DFT results

r²SCAN predicts that orthorhombic BeLa2O4 (space group Pnma, No. 62) has a calculated Eg (direct) of 4.22 eV.
r²SCAN predicts that monoclinic Ga4HgSb4Te (space group Cm, No. 8) has a calculated Eg (direct) of 0.17 eV.
HSE gives monoclinic argentic oxide a calculated Eg (direct) of 1.08 eV.
HSE predicts that monoclinic K2S5Si2 (space group C2/c, No. 15) has a calculated Eg (direct) of 4.32 eV.
HSE predicts that scheelite-type sodium lanthanum double tungstate (space group I-4, No. 82) has a calculated Eg (direct) of 5.85 eV, a calculated band gap with SOC of 5.73 eV, a density of 6.50 g cm⁻³ and an E_hull (compound itself excluded from the hull) of -19 meV/atom. When NaLaW2O8 (I41/a) is measured, the optical gap is 4.07 eV (powder, UV absorption spectroscopy).
r2SCAN+rVV10 gives cubic BLiSi (space group F-43m, No. 216) a calculated Eg (direct) of 2.66 eV.
HSE gives trigonal Mg2N2Sr (space group P-3m1, No. 164) a calculated Eg (direct) of 2.95 eV, a density of 3.83 g cm⁻³ and an E_hull (compound itself excluded from the hull) of -22 meV/atom.
HSE gives CaMg(AsO4)F (space group C2/c) a calculated Eg (direct) of 6.33 eV, a calculated band gap with SOC of 6.33 eV, a density of 3.76 g cm⁻³ and an E_hull (compound itself excluded from the hull) of -25 meV/atom. In experiments on CaMg(AsO4)F (C2/c), the density is 3.77 g/cm³ (tilasite, single crystal).
HSE gives triclinic Li3O12Ta4 (space group P1, No. 1) a calculated Eg (direct) of 1.66 eV.
HSE predicts that hexagonal IO6PbRb (space group P6_322, No. 182) has a calculated Eg (direct) of 3.30 eV, a calculated band gap with SOC of 3.17 eV, a density of 5.29 g cm⁻³ and an E_hull (compound itself excluded from the hull) of 29 meV/atom.
HSE gives Sn2SiS6 (space group C2/c) a calculated Eg (direct) of 2.93 eV.
HSE predicts that triclinic ordered Hf0.25Ti0.75O2 (space group P-1, No. 2) has a calculated Eg (direct) of 4.18 eV.
HSE gives monoclinic O8Sr2Ti3 (space group C2/m, No. 12) a calculated Eg (direct) of 4.67 eV and a calculated band gap with SOC of 4.49 eV.
HSE gives orthorhombic BeCdS2 (space group Pna2_1, No. 33) a calculated Eg (direct) of 3.61 eV, a density of 4.04 g cm⁻³ and an E_hull (compound itself excluded from the hull) of 39 meV/atom.
r2SCANh predicts that orthorhombic Hg2MgO3 (space group Cmc2_1, No. 36) has a calculated Eg (direct) of 0.63 eV, a density of 8.59 g cm⁻³ and an E_hull (compound itself excluded from the hull) of 158 meV/atom.
HSE predicts that La2S3 (space group Pnma) has a calculated Eg (direct) of 1.76 eV. In the lab, La2S3 (γ, Th3P4-defect structure, I-43d) shows an optical gap of 2.9 eV.
HSE gives tetragonal dysprosium oxide telluride (Dy2O2Te) (space group I4/mmm, No. 139) (remark: 4f levels left out) a calculated Eg (direct) of 2.96 eV.
HSE gives orthorhombic lead tetraborate (PbB4O7) (space group Pmn2_1, No. 31) a calculated Eg (direct) of 6.29 eV, a calculated band gap with SOC of 5.06 eV, a density of 5.86 g cm⁻³ and an E_hull (compound itself excluded from the hull) of -35 meV/atom. In the lab, PbB4O7 (Pmn21) shows a density of 5.85 g/cm³.
HSE predicts that monoclinic Ga2Se3TeZn (space group P2/m, No. 10) has a calculated Eg (direct) of 1.33 eV.
HSE gives tetragonal ordered PbZr0.5Ti0.5O3 (space group P4mm, No. 99) a calculated Eg (direct) of 3.91 eV and a calculated band gap with SOC of 3.20 eV.
HSE predicts that defect chalcopyrite zinc indium telluride has a calculated Eg (direct) of 1.69 eV and a calculated band gap with SOC of 1.38 eV. Experimentally, ZnIn2Te4 (I-4) has a smallest direct gap of 1.87 eV (reflectivity) and a band gap of 1.4 eV (roughly, a direct gap, at an unstated temperature, by optical absorption).
HSE predicts that orthorhombic BaGeSe4Zn (space group Ama2, No. 40) has a calculated Eg (direct) of 2.60 eV and a calculated band gap with SOC of 2.34 eV. As measured, it has a band gap of 2.46 eV (powder).
HSE gives rhombohedral AlBiO3 a calculated Eg (direct) of 4.22 eV, a calculated band gap with SOC of 3.82 eV, a density of 8.49 g cm⁻³ and an E_hull (compound itself excluded from the hull) of 70 meV/atom. In the lab, it shows a density of 8.201 g/cm³ (perovskite, from unit-cell volume).
r2SCANh predicts that CuAu-I Ga0.5Al0.5As has a calculated Eg (direct) of 2.06 eV, a calculated band gap with SOC of 1.85 eV, a density of 4.51 g cm⁻³ and an E_hull (compound itself excluded from the hull) of 5 meV/atom.
HSE gives CdI2-type ytterbium diiodide (space group P-3m1, No. 164) a calculated Eg (direct) of 3.27 eV.
r2SCAN+U predicts that Zn2Cr5(PO4)6 (space group P-1) has a calculated Eg (direct) of 0.78 eV.
HSE predicts that MgCdSe2 (space group P-4m2) has a calculated Eg (direct) of 2.44 eV, a density of 4.43 g cm⁻³ and an E_hull (compound itself excluded from the hull) of 5 meV/atom.
HSE predicts that monoclinic ordered CuAlTe0.5S1.5 (space group C2, No. 5) has a calculated Eg (direct) of 2.38 eV.
HSE gives tetragonal CaGd2Te4 (space group I-42d, No. 122) a calculated Eg (direct) of 1.79 eV.
r2SCANh gives monoclinic Cu2GeSTe3Zn (space group Cm, No. 8) a calculated Eg (direct) of 0.68 eV and a density of 5.71 g cm⁻³.
HSE06+D3 predicts that monoclinic As2S5Tl4 (space group Cm, No. 8) has a calculated Eg (direct) of 1.82 eV, a calculated band gap with SOC of 1.18 eV, a density of 6.58 g cm⁻³ and an E_hull (compound itself excluded from the hull) of 43 meV/atom.
HSE predicts that orthorhombic O20Pb7Zr3 (space group Cmmm, No. 65) has a calculated Eg (direct) of 1.93 eV and a calculated band gap with SOC of 1.96 eV.